DFT results

InHf6N4 (R-3m) / DFT (PBEsol) / density: 13.18 g/cm3 / energy above the lowest-energy combination of other phases: 29 meV per atom / density of states at the Fermi level: 0.30 per eV per atom
MnFeSi2 (P21, No. 4) / DFT (r2SCAN) / largest site-resolved magnetic moment: 2.16 Bohr magnetons / magnetisation μ_0M: 0.80 T / magnitude of the spin polarisation of the Fermi-level density of states: 72 % / magnetic energy difference ΔE = E_other − E_FM (lowest-energy other order): 6 meV per magnetic atom
InBi3 (P-3m1) / r2SCAN+rVV10 / volume: 34.7 Å³/atom
PtSnO4 (P2/c, No. 13) / Boltzmann equation in the hybrid HSE06 / off-diagonal share of the lattice thermal conductivity at 300 K in an HSE06 BTE calculation: 0.48 % / κ_L,max/κ_L,min at 300 K (HSE06, BTE): 1.54 / smallest principal value of the HSE06 BTE lattice thermal conductivity tensor at 300 K: 32.62 W m-1 K-1 / average phonon linewidth-to-frequency ratio at 300 K from the Boltzmann transport equation with HSE06: 0.49 % / average lattice thermal conductivity at 300 K (HSE06): 40.0 W m-1 K-1
K3Na2LiAsP17 (P1) / hybrid DFT (HSE06) / calculated bandgap: 2.25 eV
PdSi3P4 (I-42m, No. 121) / r2SCAN with the gap of HSE06, with independent particles / extinction coefficient k of the film at 365 nm: 2.65 / Re(ñ) of the film at 365 nm: 3.84
ZnBe4Te5 (I-4m2, No. 119), temperature: 300 / DFT (r2SCAN) / largest principal value of the r2SCAN BTE lattice thermal conductivity tensor at 300 K: 29.23 W m-1 K-1 / κ_L (avg., isotopically pure, 300 K, r2SCAN-BTE): 29.14 W m-1 K-1 / four-phonon (4ph) share of scattering among the phonons responsible for heat transport at 300 K from the Peierls–Boltzmann equation in r2SCAN: 8.7 % / Λ_50 at 300 K (phonon BTE, r2SCAN): 99.7 nm / phononic thermal conductivity κ_ph parallel to the crystallographic a axis at 300 K from the BTE at the r2SCAN level: 29.23 W m-1 K-1 / BTE-calculated b-direction phonon thermal conductivity κ_ph at 300 K in r2SCAN: 29.23 W m-1 K-1
α-PbO2-type germania / Boltzmann equation in the hybrid HSE06 / off-diagonal share of the lattice thermal conductivity at 300 K in an HSE06 BTE calculation: 1.47 % / κ_L,max/κ_L,min at 300 K (HSE06, BTE): 1.24 / smallest principal value of the HSE06 BTE lattice thermal conductivity tensor at 300 K: 24.71 W m-1 K-1 / average phonon linewidth-to-frequency ratio at 300 K from the Boltzmann transport equation with HSE06: 0.88 % / average lattice thermal conductivity at 300 K (HSE06): 28.2 W m-1 K-1; vs experiment: GeO2 (P42/mnm): thermal conductivity = 52.9 W/(m K) (film, 1100 nm, along c, 300 K, time-domain thermoreflectance)
LiCoBeSi (F-43m) / DFT (r2SCAN) / ΔE_f: -0.20 eV/atom
HoGeF7 (P21/c, No. 14) / r2SCAN0 (remark: 4f levels left out) / calculated bandgap: 10.31 eV
Be2Sn2As3P (C2, No. 5) / AMSET without the carriers' screening of phonons (r2SCAN's bands fitted to HSE06's, with spin-orbit coupling) / AMSET thermopower at n = 10¹⁹ cm⁻³ and T = 900 K: -425 uV/K / 1/τ_POP (electrons, pure crystal, 900 K): 49.4 per ps / POP share of the total electron scattering rate at 900 K (pure crystal): 88 %
BePO2N (Cc, No. 9) / DFT (r2SCAN) / volume: 9.7 Å³/atom